DFT-r2SCAN run on PbWO4 (I41/a), on the lattice of CaWO4 (remark: without LO-TO splitting) finished: highest zone-center phonon = 943 cm-1 [experiment: unstrained PbWO4 (scheelite, I41/a): highest zone-centre phonon 905 cm⁻¹ (Ag W-O stretch, Raman)]
DFT-r2SCAN run on Be2Cd2ZnHgS6 (Cm), +0.75% shear strain between [100] and [010] (remark: without LO-TO splitting) finished: highest zone-center phonon = 605 cm-1
DFT-r2SCAN run on Ta3Pd2 (I4/mmm), biaxially strained by -2% in the (001) plane (remark: without LO-TO splitting) finished: highest zone-center phonon = 193 cm-1
r2SCAN+D3(BJ) run on RbBrF2 (P63/mmc) (remark: without LO-TO splitting) finished: highest zone-center phonon = 507 cm-1
PET-OMat-S (machine-learned potential) run on Cd5S2Se3 (R3m), (0001) biaxial strain, ε_∥ = +1%, ε_⊥ = 0 (remark: without LO-TO splitting) finished: highest zone-center phonon = 267 cm-1
DFT-PBEsol run on SrLa2S2H4 (I4/mmm) (remark: without LO-TO splitting) finished: highest zone-center phonon = 1026 cm-1
DFT-PBEsol run on Ba2LaTaO6 (Fm-3m) (remark: without LO-TO splitting) finished: highest zone-center phonon = 820 cm-1
DFT-PBEsol run on TlScCdF6 (P312), same cell size and shape as CsScCdF6 (remark: without LO-TO splitting) finished: highest zone-center phonon = 459 cm-1
PET-MAD-S 1.6 (machine-learned potential) run on Zr3C2P (P63/mmc) (remark: without LO-TO splitting) finished: highest zone-center phonon = 576 cm-1
PET-OMat-S (machine-learned potential) run on Mo2IrNiCu2Al2 (P-4m2) (remark: doubtful: it relaxed to a cell whose proportions differ from the given one's by over 8%; without LO-TO splitting) finished: highest zone-center phonon = 329 cm-1
DFT-HSE06 run on L12 PtAu3 (remark: without LO-TO splitting) finished: highest zone-center phonon = 154 cm-1
PET-OMat-S (machine-learned potential) run on La2GaSi2Ge (P-6m2) (remark: without LO-TO splitting) finished: highest zone-center phonon = 323 cm-1
r2SCAN+D3(BJ) run on Ba2AlO3Cl (P4/nmm) (remark: without LO-TO splitting) finished: highest zone-center phonon = 715 cm-1
PBEsol+U run on ZnAl2Se4 (P-42m), -0.75% uniaxial strain along [110] (remark: without LO-TO splitting) finished: highest zone-center phonon = 406 cm-1
DFT-PBEsol run on In4AsSb3 (Pmm2) (remark: without LO-TO splitting) finished: highest zone-center phonon = 202 cm-1
PET-OMat-S (machine-learned potential) run on Ti6Nb3NiPd2 (Cmmm), under +2.25% shear between [100] and [001] (remark: without LO-TO splitting) finished: highest zone-center phonon = 253 cm-1
DFT-PBEsol run on AlB2N3 (P63mc), biaxially strained by -1.5% in the (0001) plane (remark: without LO-TO splitting) finished: highest zone-center phonon = 1248 cm-1
DFT-PBEsol run on MoCo2 (Cmcm), pressurized to 5 GPa (remark: without LO-TO splitting) finished: highest zone-center phonon = 305 cm-1
DFT-PBEsol run on LaCo2BGe (I4mm) (remark: without LO-TO splitting) finished: highest zone-center phonon = 560 cm-1
HSE06+D3(BJ) run on 3R-tantalum disulphide, biaxially strained by -2% in the (0001) plane (remark: without LO-TO splitting) finished: highest zone-center phonon = 428 cm-1 [experiment: unstrained TaS2 (2H, P63/mmc): highest zone-centre phonon 404 cm⁻¹ (single crystal, 300 K, Raman spectroscopy)]
DFT-PBEsol run on GdTaO4 (P2/c), -2% biaxial strain in the (001) plane (remark: without LO-TO splitting) finished: highest zone-center phonon = 809 cm-1
r2SCAN+D4 run on InAl3P3As (Pmm2) (remark: without LO-TO splitting) finished: highest zone-center phonon = 453 cm-1
DFT-PBEsol run on RhPd5 (P4/mmm), biaxially strained by -3% in the (100) plane (remark: without LO-TO splitting) finished: highest zone-center phonon = 248 cm-1
HSEsol run on Heusler TiFe2Sn (remark: without LO-TO splitting) finished: highest zone-center phonon = 303 cm-1